Simulation summary

| formula | space group | functional | remark | result | expt. |
|---|---|---|---|---|---|
| lithium europium scandium telluride (LiEuScTe3) | No. 63 | r²SCAN+rVV10 | the magnetic order is undecided | largest atomic moment 6.90 μB; magnetisation 0.49 T; lead of parallel spins over the best other order 1 meV per magnetic atom | - |
| lithium magnesium nitride (Li5Mg3N4) | No. 215 | r2SCAN meta-GGA | - | volume 10 Å³/atom | - |
| CaEu4Br4F6 | I4/mmm | r2SCAN meta-GGA | the magnetic order is undecided | largest atomic moment 6.77 μB; magnetisation 1.09 T; lead of parallel spins over the best other order 0.0 meV per magnetic atom | - |
| Na-In compound Na2In3 | No. 83 | r2SCAN meta-GGA | - | shear modulus 10 GPa; Young's modulus 26 GPa | - |
| NaLi2AlF6 | Iba2 | PBE0 | - | formation energy -3.3 eV/atom | - |
| Li7N2F | No. 5 | HSE06 hybrid DFT | - | theoretical least direct gap 2.02 eV; density 1.50 g/cm³; energy above competing phases 57 meV/atom | - |
| La-Ir-Sn compound LaIrSn | No. 189 | r2SCAN meta-GGA | - | volume 23 Å³/atom | - |
| strontium cobalt oxide (Sr3CoO5) | No. 215 | r²SCAN+U | - | largest atomic moment 2.99 μB; magnetisation 0.00 T; lead of parallel spins over the best other order -1 meV per magnetic atom | - |
| ruthenium molybdenum bromide (RuMoBr6) | No. 25 | r²SCAN+U+rVV10 | - | density 5.01 g/cm³; energy above competing phases 31 meV/atom | - |
| Ba2CeZrO6 | C2/m | r2SCAN meta-GGA | - | density 6.25 g/cm³; energy above competing phases 12 meV/atom; cohesive energy 6.58 eV/atom | - |
| Ca3Cr2O5 | Immm | r2SCAN meta-GGA | - | magnetic moment 0.0 μB/atom | - |
| calcium gadolinium copper germanide (CaGdCu2Ge2) | No. 164 | r2SCAN meta-GGA | - | largest atomic moment 7.06 μB; magnetisation 0.68 T; size of the spin polarisation at Fermi level 2 %; lead of parallel spins over the best other order -7.8 meV per magnetic atom | - |
| Cs-Bi compound CsBi | No. 19 | DFT (PBE) | - | theoretical least direct gap 0.30 eV | - |
| Al4SiC4 | P63mc | r2SCAN meta-GGA | - | theoretical least direct gap 2.16 eV | smallest direct gap 3.2 eV (hexagonal wurtzite-type Al4SiC4, phase modulated spectroscopic ellipsometry) |
| Zr-Co-Os compound Zr2CoOs | No. 225 | r2SCAN meta-GGA | - | volume 17 Å³/atom | - |
| Mn2SeS | No. 166 | HSE06 hybrid DFT | - | theoretical band gap 2.6 eV | - |
| Cs4BS2I3 | No. 189 | r2SCAN meta-GGA | - | volume 48 Å³/atom | - |
| Na2CdS2 | Ibam | G0W0@r²SCAN | - | least direct gap by G0W0 from r2SCAN 3.41 eV; excess of the least direct gap over the band gap by G0W0 from r2SCAN 0.00 eV | - |
| hexagonal Na3P | P63/mmc | LAK | - | volume 22 Å³/atom | volume 23.32 Å³/atom (165 K, diffraction) |
| NaBe2NF2 | No. 164 | r²SCAN+rVV10 | - | volume 9 Å³/atom | - |
| Na5Mn5P4N | No. 12 | r2SCAN meta-GGA | - | volume 18 Å³/atom | - |
| Rb2MnVO4 | I-4 | r2SCAN meta-GGA | - | density 4.15 g/cm³; cohesive energy 4.77 eV/atom | - |
| Sc3CNCl2 | No. 10 | r²SCAN+rVV10 | - | volume 16 Å³/atom | - |
| lanthanum actinium molybdenum nitride (LaAcMo2N6) | No. 146 | r²SCAN+D4 | - | magnetic moment 0.0 μB/atom | - |